| compound | symmetry | system | measured | method | remark | calculated band gap [eV] |
|---|---|---|---|---|---|---|
| MgZnO2 | R-3m | - | Mg0.5Zn0.5O (alloy): band gap = 4.5 eV (film) | DFT-PBE | - | 2.66 |
| Ni2OTe | P3m1 | on the lattice of Mn2OTe | - | DFT-PBEsol | - | 0.00 |
| coesite (silicon(IV) oxide) | C2/c, #15 | (001)-plane biaxial strain: +0.75% | unstrained SiO2 (phase not stated): band gap = 9.0 eV (300 K) | HSE06@PBE | - | 7.63 |
| Pb2SSe | R-3m | +1.5% shear strain between [1-100] and [0001] | unstrained PbS0.5Se0.5 (alloy, Fm-3m): band gap = 0.33 eV (300 K) | DFT-PBEsol | - | 0.33 |
| Hf3Si3N8 | R3 | - | - | GLLB-SC | - | 4.93 |
| CuPt-ordered Ga₂PAs | R3m, #160 | ordering with R3m symmetry, 50% of pairs unlike | Ga2PAs (alloy, F-43m): band gap = 2.0 eV (300 K) | DFT-HSE06 | - | 1.63 |
| C54-titanium disilicide | - | - | band gap = 0 eV (face-centred orthorhombic, a metal, no gap) | BLYP | - | 0.00 |
| elemental gallium | Cmce, #64 | (100)-plane biaxial strain: +1% | unstrained Ga (Cmce): band gap = 0 eV (a metal, no gap) | DFT-PBEsol | - | 0.00 |
| BiScCaTe₂Se₂ | P2/m, #10 | in the unit cell of CaYScTe₂Se₂ | - | DFT-PBE | - | 0.53 |
| Ga₄Te₃Se | P3m1, #156 | +2.25% (0001) biaxial strain, out-of-plane dimension fixed | - | HSE06@PBE | doubtful: the step to a band edge, which was taken from another method's bands, may not hold here | 0.21 |
| Zn₅MgO₆ | R3, #146 | - | - | HSE06@PBE | - | 2.86 |
| MoWS₂Se₂ | P3m1, #156 | (0001)-plane biaxial strain: +1% | MoWS2Se2 (alloy, P63/mmc): optical gap = 1.74 eV (nanostructure, UV-Vis absorbance) | HSE06@PBE | doubtful: the k-points may have missed a band edge, or a crossing of bands | 1.15 |
| stannic sulfide | Fd-3m, #227 | +2% uniaxial deformation along [110] | unstrained SnS2 (CdI2 type, berndtite, P-3m1): band gap = 2.2 eV | HSEsol | - | 1.87 |
| CaPd₅Se | P4/mmm, #123 | - | - | DFT (LDA) | - | 0.00 |
| WSSe | P-3m1, #164 | [11-20] axis strained by +2%, remaining dimensions unchanged | WSSe (P3m1): optical gap = 1.84 eV (film, 1 layer, photoluminescence band centre) | GW (G0W0@PBE) | doubtful | 1.20 |
| In2PAs | P-4m2 | +2% biaxial strain in the (100) plane | - | DFT (LDA) | - | 0.00 |
| Cd₄SbB₃O₁₀ | Cm, #8 | (010)-plane biaxial strain: -3% | - | DFT-PBE | - | 1.82 |
| NbVTiN₃ | P3m1, #156 | - | - | DFT-r2SCAN | - | 0.00 |
| ZnHgMgS₃ | P3m1, #156 | - | - | HSE03 | - | 0.66 |
| Zn₂MgO₃ | P3m1, #156 | - | Zn2MgO3 (alloy, P63mc): band gap = 3.99 eV (film, optical transmission) | HSE06@PBE | - | 3.09 |
| ZnFeMn₂C | P4/mmm, #123 | - | - | DFT-PBE | - | 0.00 |
| HfGe₂SiO₈ | Pmmm, #47 | +0.5% uniaxial deformation along [001] | - | DFT (LDA) | - | 1.27 |
| Ba2CaWO6 | Fm-3m | on the lattice of Sr2CaWO6 | unstrained Ba2CaWO6 (I4/m): optical gap = 3.6 eV (at room temperature, from the onset of optical absorption) | HSE06@PBE | - | 4.68 |
| ZrSi | F-43m | - | ZrSi (B27, Pnma): band gap = 0 eV (metallic, no gap) | DFT-PBE | - | 0.00 |